Simulation summary

SrLa2Co2ThO8 (P4/mmm) by HSE06 => atomic volume 14.2 Å³/atom
LaNiSi (I4_1md) by r²SCAN => atomic volume 20.4 Å³/atom
ZnNiTcO4 (C222_1) by r2SCAN+U => atomic volume 10.8 Å³/atom
CuGaSnSeS3 (Pc) by HSE06 => atomic volume 23.5 Å³/atom
HoVO4 (I4_1/a) by HSE06 => atomic volume 11.6 Å³/atom [experiment: HoVO4 (I41/amd): volume 12.98 Å³/atom (diffraction)]
La3GaO6 (Ia-3), spin-unpolarized by r2SCAN+rVV10 => atomic volume 15.9 Å³/atom
LiSr8Cu3(AsO4)7(SO4) (Pm) by r2SCAN+U => atomic volume 15.3 Å³/atom
Cs4TlPb2SbF12 (R-3) by HSE06 => atomic volume 23.0 Å³/atom
HfPt5Si (P4/mmm) by r²SCAN => atomic volume 15.9 Å³/atom
Sr2Al3O6 (I-43m) by r²SCAN => atomic volume 18.4 Å³/atom
HfSn2O4 (P21/c) by r2SCAN+rVV10 => atomic volume 14.7 Å³/atom
Ni8IrAl8Si2 (R3m) by r²SCAN => atomic volume 12.2 Å³/atom